Q: What does r²SCAN give for CuAu-type NiPt?
A: The volume per atom is 13.1 A^3/atom.

Q: What does GGA-PBE give for delafossite CuInO2 (biaxial ε∥ = +0.75%, (0001) plane)?
A: The volume per atom is 14.4 A^3/atom.
Experiment gives unstrained CuInO2 (R-3m) a volume of 13.60 Å³/atom (diffraction).

Q: What does GGA-PBEsol give for LaCoCuSi2 (I-4m2)?
A: The volume per atom is 16.1 A^3/atom.

Task: estimate the MACE-MPA-0 (machine-learned potential) result for Fe2LaO6Y (R32).
Answer: volume per atom 12.2 A^3/atom

Q: What does GFN1-xTB (tight binding) give for CuPt-ordered AlAs2Ga (R3m) (pressurized to 1.5 GPa)?
A: The volume per atom is 22.3 A^3/atom.

Q: What does PET-OMat-S (machine-learned potential) give for Ga3N7Sc4 (Cm)?
A: The volume per atom is 10.9 A^3/atom.

Q: What does PET-MAD-S 1.6 (machine-learned potential) give for Al5CuW2 (P4/mmm) (biaxial ε∥ = +1.6%, (110) plane)?
A: The volume per atom is 14.9 A^3/atom.

Q: What does GFN1-xTB (tight binding) give for Al4As3P (Pc)?
A: The volume per atom is 21.5 A^3/atom.

Q: What does r²SCAN give for C8GeSi7 (R3m)?
A: The volume per atom is 10.5 A^3/atom.

Q: What does GGA-PBEsol give for AlGaN4Y2 (Cmmm)?
A: The volume per atom is 12.3 A^3/atom.

Task: estimate the MACE-MPA-0 (machine-learned potential) result for MoO6W (P4/mmm) (pressurized to 5 GPa).
Answer: volume per atom 14.0 A^3/atom

Task: estimate the MACE-MPA-0+D3(BJ) (machine-learned potential) result for rutile O2Sn.
Answer: volume per atom 12.3 A^3/atom
In experiments on it, the volume is 11.92 Å³/atom (diffraction).